| Crystal | Symmetry | System | Theory | Remark | Result | experiment |
|---|---|---|---|---|---|---|
| ScSbIn2O6 | R3 | - | AK13 | - | calculated minimum direct band gap 2.480 eV | - |
| Ga5P2As3 | I-4m2 | - | HSE | - | calculated minimum direct band gap 1.907 eV | GaAs0.6P0.4 (alloy, F-43m): band gap = 1.91 eV (300 K) |
| Sn2InAg9 | P-6m2 | ε_biax = +1.5% in the (0001) plane | r²SCAN | - | lattice strain perpendicular to the (0001) planes -1.267 % | - |
| Ni15CoFe4 | P4/mmm | at 12 GPa | vdW-DF2 | - | density of states N(E) averaged over approximately E_F ± 0.4 eV 1.046 states/eV per atom; spin polarisation near the Fermi level -62.09 %; largest atomic spin magnetic moment 2.709 Bohr magnetons | - |
| Cu2PdFe | I-4m2 | - | DFT-LDA | - | elastic tensor component C12 185.9 GPa; elastic tensor component C13 173.7 GPa; elastic tensor component C33 259.7 GPa; elastic tensor component C44 99.51 GPa; largest atomic spin magnetic moment 2.802 Bohr magnetons; MAE (positive for easy axis) -0.015 meV per atom | - |
| InB4P3Sb2 | R3m | - | vdW-DF2 | - | V/N 18 Å3/atom | - |
| Li2Ge2S3 | C2/m | - | MS2 | - | formation energy per atom -0.7 eV/atom | - |
| Mn2O3 | R-3c | - | BEEF-vdW | - | density of states N(E) averaged over approximately E_F ± 0.2 eV 0.631 states/eV per atom; largest atomic spin magnetic moment 2.447 Bohr magnetons | Mn2O3 (Pbca): ordered moment = 3.3 μB (for Mn, 2 K, neutron powder diffraction) |
| NaCl-type SnTe | - | -1.6% uniaxial deformation along [001] | AM05 | - | elastic strain energy 3.436 meV per atom; axial stress under uniaxial loading (tensile positive) -2.262 GPa | - |
| Mn2LaSr2O7 | I4mm | moments aligned ferromagnetically | WC | - | density of states N(E) averaged over approximately E_F ± 0.4 eV 0.121 states/eV per atom; spin polarisation near the Fermi level 59.98 %; largest atomic spin magnetic moment 2.780 Bohr magnetons | Mn2LaSr2O7 (bilayer Ruddlesden-Popper, tetragonal, type-A AFM, I4/mmm): ordered moment = 2.63 μB (for Mn, 20 K, single crystal neutron diffraction) |
| Ga3Al3Rh4Ir2 | Pmmm | - | r2SCAN+SOC | doubtful: the average over energy may be far from the value at the Fermi level itself, and can even change the other way | density of states N(E) averaged over approximately E_F ± 0.4 eV 0.344 states/eV per atom | - |
| Ti4C2TeSe | P-6m2 | lattice fixed to that of Zr4C2TeSe | GGA-PBEsol | - | elastic tensor component C44 43.09 GPa; Poisson's ratio (Voigt–Reuss–Hill average) 0.125; isotropic aggregate V_P 4.869 km/s; polycrystalline shear wave velocity 3.188 km/s; Debye temperature derived from elastic moduli 406.1 K | - |